Simulation summary

RbInCrF4 (Cm) by r2SCAN+U -> total magnetic moment per atom 0.00 μ_B/atom
Be2CrO4F2 (P31m) by r2SCAN+rVV10 -> total magnetic moment per atom 0.00 μ_B/atom
MnIF7 (C2/m) by r²SCAN -> total magnetic moment per atom 0.00 μ_B/atom
Co6PdPt (P-6m2) by r²SCAN -> total magnetic moment per atom 1.50 μ_B/atom
NaFe4Nb3O12 (P1) by r2SCAN+U -> total magnetic moment per atom 0.00 μ_B/atom
BiPtI (F-43m) by r2SCAN+rVV10 -> total magnetic moment per atom 0.00 μ_B/atom
La13Sm3Mg4Cu4 (R3m) by r²SCAN (remark: 4f moments left out) -> total magnetic moment per atom 0.00 μ_B/atom
Li3BN2 (lithium boron nitride) (C2/m) by r2SCAN+rVV10 -> total magnetic moment per atom 0.00 μ_B/atom
Cs2VF6 (Cmcm) by r2SCAN+U (remark: the magnetic order is undecided) -> total magnetic moment per atom 0.11 μ_B/atom
BiMnO3 (Pnma) by r2SCAN+U+rVV10 -> total magnetic moment per atom 0.80 μ_B/atom; vs observed: BiMnO3 (monoclinic distorted perovskite, C2/c): saturation moment per atom 0.784 μB (magnetization)
SrCoOSe (R3m) by r2SCAN+rVV10 -> total magnetic moment per atom 0.00 μ_B/atom
Be2NF (R-3m) by r²SCAN -> total magnetic moment per atom 0.00 μ_B/atom